Simulation summary

| formula | symmetry | case | observed | theory | remark | result |
|---|---|---|---|---|---|---|
| Fe2CoAl | P4/mmm | - | - | GGA-PBEsol | - | density of electronic states g(E) within roughly 0.2 eV on either side of the Fermi level 0.928 states/eV per atom; average vF 2.441 10⁵ m/s; spin polarisation near the Fermi level -58.49 %; largest on-site spin moment 1.949 μ_B |
| SmPd2Al2 | I4/mmm | - | - | SevenNet-0 (machine-learned potential) | doubtful: it relaxed to a cell whose proportions differ from the given one's by over 8% | single-crystal elastic constant C44 46.42 GPa; isotropic Poisson ratio (VRH) 0.370; aggregate compressional wave velocity VP 4.720 km/s; transverse wave speed cT in a polycrystalline solid 2.144 km/s; θD from elastic constants 268.4 K |
| HfZr5Au2Ag | Fmm2 | +4.5% equibiaxial strain in (001), other strain components zero | - | GGA-PBEsol | - | density of electronic states g(E) within roughly 0.2 eV on either side of the Fermi level 0.647 states/eV per atom; strain energy per atom 60.86 meV/atom; mean biaxial stress (tension positive) 9.797 GPa |
| L12 PtCu3 | - | - | - | SevenNet-l3i5 (machine-learned potential) | - | volume per atom 12.9 Å³/atom |
| K4BePAs | R3m | +1.12% shear strain between [1-100] and [0001] | - | HSE06@PBE | - | calculated direct gap Eg,dir 1.618 eV |
| SbTe4 | P4/mcc | - | - | GGA-PBE | doubtful | density of electronic states g(E) within roughly 0.2 eV on either side of the Fermi level 0.343 states/eV per atom |
| CaRh2O4 | Fd-3m | - | CaRh2O4 (Pnma): volume 10.48 Å³/atom (diffraction) | SevenNet-l3i5 (machine-learned potential) | - | volume per atom 13.0 Å³/atom |
| Na3Mn4Ge4 | I-43m | - | - | GGA-PBE | - | net magnetic moment μ 0.98 Bohr magnetons per atom |
| hcp cobalt | - | - | saturation moment per atom 1.72 μB (extrapolated to 0 K) | r²SCAN | - | net magnetic moment μ 1.75 Bohr magnetons per atom |
| Nb2P5 | Pnma | biaxial ε∥ = +0.5%, (001) plane | - | GGA-PBE | - | density of electronic states g(E) within roughly 0.4 eV on either side of the Fermi level 0.361 states/eV per atom; strain energy per atom 0.713 meV/atom; mean biaxial stress (tension positive) 1.512 GPa |
| IrNi3Si8 | P4/mmm | - | - | GGA-PBEsol | - | volume per atom 13.5 Å³/atom |
| ScYN2 | P4/mmm | - | - | r²SCAN | - | hole effective mass mh* harmonically averaged over directions 0.364 mₑ |
| TlCrTaO6 | Ima2 | - | - | PBE+U | - | net magnetic moment μ 0.00 Bohr magnetons per atom |
| Sr2PbHfO6 | Fm-3m | - | - | MACE-MPA-0 (machine-learned potential) | - | formation energy -2.65 eV/atom |
| tungsten triselenide | P4/mbm | biaxial ε∥ = +0.75%, (001) plane | - | LDA | doubtful: the gap is so narrow that the bands may be crossed or inverted | calculated direct gap Eg,dir 0.373 eV |
| Li2ZrMoO6 | R3 | pressurized to 7.5 GPa | - | GGA-PBEsol | - | calculated direct gap Eg,dir 2.701 eV |
| MnFeCo3Ni3 | P4mm | +0.75% biaxial strain in the (001) plane | - | GGA-PBEsol | - | density of electronic states g(E) within roughly 0.2 eV on either side of the Fermi level 1.200 states/eV per atom; spin polarisation near the Fermi level -2.43 %; largest on-site spin moment 2.647 μ_B; strain energy per atom 0.792 meV/atom; mean biaxial stress (tension positive) 1.892 GPa |
| MgCr4O8 | F-43m | - | - | GGA-PBE | - | largest on-site spin moment 2.374 μ_B |
| RuFe3C4 | R3 | - | - | GGA-PBE | doubtful: the gap is so narrow that the bands may be inverted | hole effective mass mh* harmonically averaged over directions 1.549 mₑ |
| ordered Hf0.75Ti0.25N | Pm-3m | - | - | GGA-PBE | - | volume per atom 11.3 Å³/atom |
| ordered AlTe0.5Se0.25S0.25 | P3m1 | pressurized to 2 GPa | - | r²SCAN+D4 | without LO-TO splitting | highest optical phonon frequency at Γ 471 1/cm |
| MoReTe4 | P-6m2 | pressurized to 0.5 GPa | - | r²SCAN | - | net magnetic moment μ 0.16 Bohr magnetons per atom |
| ScGaO3 | P63/mmc | - | - | r²SCAN | - | cell parameter a 3.286 Å; unit cell dimension c 11.76 Å; density ρ 4.915 g/cm^3; average distance from each atom to its closest neighbor 1.967 Å |
| scheelite-type NaO4I | - | - | volume 14.18 Å³/atom (diffraction) | r²SCAN | - | volume per atom 13.8 Å³/atom |
| ordered Cd0.6Zn0.4S0.6Se0.4 | R3m | - | - | LDA | - | electron band mass 0.10 mₑ |
| ordered Ti0.5Zr0.5Ge | Cmmm | pressurized to 5 GPa | - | r²SCAN | - | density of electronic states g(E) within roughly 0.2 eV on either side of the Fermi level 0.399 states/eV per atom |
| ordered Hg0.5Zn0.5Br2 | - | free-standing 2D crystal | - | MACE-MPA-0 (machine-learned potential) | doubtful: it relaxed to a cell whose proportions differ from the given one's by over 8% | average two-dimensional elastic modulus E2D 11.62 N/m |
| Cu3Sb2P4 | P-43m | - | - | GGA-PBEsol | - | formation energy 0.39 eV/atom |
| Ge9Si2C5 | Pm | - | - | r²SCAN+rVV10 | doubtful: it relaxed to a cell whose proportions differ from the given one's by over 8% | volume per atom 16.5 Å³/atom |
| zincblende Si0.5Ge0.5 | - | biaxial ε∥ = +0.5%, (001) plane | - | GGA-PBE | - | volume per atom 22.1 Å³/atom |
| MgCdGa2Al2O8 | Imm2 | +1% uniaxial strain along [100] | - | GGA-PBEsol | - | strain energy per atom 0.609 meV/atom; uniaxial stress (tension positive) 2.009 GPa |
| PbGeS2 | Pmc21 | [100] axis strained uniaxially by -1% | - | rev-vdW-DF2 | - | cell parameter a 3.884 Å; length of lattice vector b 4.307 Å; unit cell dimension c 11.13 Å; density ρ 6.134 g/cm^3; average distance from each atom to its closest neighbor 2.506 Å; minimum first-shell coordination distance d_min of S 2.362 Å |